Compound; Space group; System; Theory; Remark; Result; experimental value
Sb2S3; -; sheet, +0.75% biaxial strain in its plane; GGA-PBEsol; -; electron band mass 0.21 m₀; -
ordered W0.5Mo0.5Te2; P-6m2; -; DFT-LDA; -; heat of formation -0.22 eV per atom; -
MoIr3; P63/mmc; -; GGA-PBE; -; "density ρ 19.06 g/cm^3; average nearest-neighbor distance 2.724 Å; unit-cell edge length a 5.537 Å; cell parameter along the c axis 4.413 Å; average distance from the Ir site to its 12 nearest neighbors 2.746 Å"; a = 5.487, c = 4.385 Å (MgCd3 type)
Ga5AlP4As2; Cm; -; GFN1-xTB (tight binding); -; "isotropic shear modulus μ (Hill approximation) 35.76 GPa; Young's modulus E in the Hill approximation 90.78 GPa; polycrystalline Poisson's ratio ν (Hill average) 0.269; empirically estimated Vickers hardness 5.400 GPa; speed of sound (longitudinal, polycrystalline) 5.342 km s⁻¹; transverse wave speed cT in a polycrystalline solid 3.002 km s⁻¹"; -
AlGa2B2N5; Imm2; ε_biax = -1.2% in the (001) plane; rVV10; -; "strain-induced change in total energy 3.415 meV atom⁻¹; mean in-plane stress σ∥ (positive = tensile) -5.100 GPa"; -
Sc2YAs3; P4/mmm; -; PET-MAD-S 1.6 (machine-learned potential); without LO-TO splitting; highest phonon wavenumber at q = 0 (without LO–TO splitting) 258 cm^-1; -
SnPbSTe; C2/m; uniaxial strain ∥ [010]: +1%; GGA-PBE; -; "first-shell Sn bond distance (max.) 3.226 Å; average transverse strain -0.318 %"; -
BiPtDy; F-43m; -; GGA-PBE; -; "unit-cell edge length a 6.779 Å; density ρ 12.08 g/cm^3; average nearest-neighbor distance 2.935 Å; min. Dy–1NN distance 2.935 Å; first-shell Dy bond distance (max.) 2.935 Å"; a = 6.644 Å (single crystal)
ordered W0.5Mo0.5S2; -; two-dimensional crystal, uniaxial ΔL/L0 = -1% along the in-plane direction orthogonal to a shortest lattice vector; GFN1-xTB (tight binding); doubtful; mh* (harmonic average over directions) 1.225 m₀; -
Au; Fm-3m; -; GGA-PBE; -; cell volume per atom 17.9 Å³ per atom; volume = 16.96 Å³/atom (diffraction)
tetragonal BaTiO3; P4mm; -; GGA-PBEsol; -; "unit-cell edge length a 3.967 Å; cell parameter along the c axis 4.070 Å; density ρ 6.044 g/cm^3; average nearest-neighbor distance 2.089 Å; min. Ba–1NN distance 2.788 Å; first-shell Ba bond distance (max.) 2.897 Å"; a = 3.99 Å, density = 5.9 g/cm³ (single crystal, given as specific gravity)
HfTaSe4; -; sheet, +1% uniaxial strain in its plane, at right angles to a shortest lattice vector; GGA-PBE; -; lateral strain ε_lat (in-plane) -0.177 %; -